First-principles data

With r2SCAN, we obtain for trigonal CdAgScP2 [P3m1] a calculated bandgap energy of 0.63 eV.
With PBEsol, we obtain for triclinic Pt6PdCoSi2Ge2 [P1] (m/n superlattice, m = 2, n = 2) a calculated bandgap energy of 0.00 eV.
Calculations on tetragonal MgCaRb2Sb2 [P-4m2] with LDA yield a calculated bandgap energy of 1.00 eV.
Calculations on a free-standing 2D crystal of TaSe2 (bilayer, 180° twist, Se on top of Se) with rVV10 yield a calculated bandgap energy of 0.00 eV.
With HSE06, we obtain for AuCd-type PtMo a calculated bandgap energy of 0.00 eV.
Calculations on orthorhombic GaInCo4Nb4 [Pmc21] (m/n superlattice, m = 2, n = 2) with PBEsol yield a calculated bandgap energy of 0.00 eV.
Calculations on monoclinic TaYS4 [P2/m] with HSE12s yield a calculated bandgap energy of 1.02 eV.
With HSE06, we obtain for monoclinic RuOsN4 [P2/m] (m/n superlattice, m = 1, n = 1) a calculated bandgap energy of 0.00 eV.
Calculations on TiMoMgC [P63mc] with HSE12 yield a calculated bandgap energy of 0.00 eV.
With r2SCAN, we obtain for trigonal CMo2 [P-3m1] a calculated bandgap energy of 0.00 eV. In experiments on CMo2 (hexagonal, L'3 type, P63/mmc), the band gap is 0 eV (a metal, no gap).
Calculations on triclinic Nb4Se3S3 [P-1] (m/n superlattice, m = 2, n = 2) with HSE06 yield a calculated bandgap energy of 0.00 eV.
With PBEsol, we obtain for tetragonal GaAlPtNiZr8 [P4] (m/n superlattice, m = 2, n = 2) a calculated bandgap energy of 0.00 eV.
With HSE06, we obtain for tetragonal Zn2STe [I-42d] a calculated bandgap energy of 2.42 eV. In experiments on ZnS0.5Te0.5 (alloy), the band gap is 2.36 eV.
Calculations on trigonal RuPd [P-3m1] (m/n superlattice, m = 4, n = 4) with r2SCAN yield a calculated bandgap energy of 0.00 eV.
Calculations on trigonal AlAuNiHf [P-3m1] with LDA yield a calculated bandgap energy of 0.00 eV.
Calculations on rhombohedral CdZnSe2 [R3m] (m/n superlattice, m = 1, n = 1) with DD-r2SCANH yield a calculated bandgap energy of 1.94 eV. In experiments on CdZnSe2 (alloy, F-43m), the band gap is 2.1 eV (experimental value quoted from Adachi's 2009 compilation).
With r2SCAN, we obtain for Cu10AlIn [P-62m] (2 + 2 superlattice) a calculated bandgap energy of 0.00 eV.
Calculations on a sheet of GaAlSeS (two layers, turned 180°, Se over Se) with HISS yield a calculated bandgap energy of 2.50 eV.
Calculations on hexagonal In4AuAg [P-6m2] (m/n superlattice, m = 1, n = 1) with HSE06 yield a calculated bandgap energy of 0.00 eV.
With GW (G0W0 from r2SCAN), we obtain for chalcopyrite-type SnZnSb2 a calculated bandgap energy of 0.49 eV. Measurements on it find a band gap of 0.4 eV (chalcopyrite).
With HSE06, we obtain for tetragonal Al2YLaO6 [P4/mmm] (m/n superlattice, m = 2, n = 2) a calculated bandgap energy of 4.56 eV.
Calculations on rhombohedral RbCsBr2Cl4 [R-3m] (m/n superlattice, m = 1, n = 1) with PBEsol+D3 yield a calculated bandgap energy of 2.28 eV.
Calculations on cubic Sn2Ir [Fm-3m] with HSE06 yield a calculated bandgap energy of 0.00 eV. As measured, Sn2Ir (Fm-3m) has a band gap of 0 eV (a metal, no gap).
With LDA, we obtain for tetragonal CdCaSi2O6 [P4/mmm] (m/n superlattice, m = 1, n = 1) a calculated bandgap energy of 2.20 eV.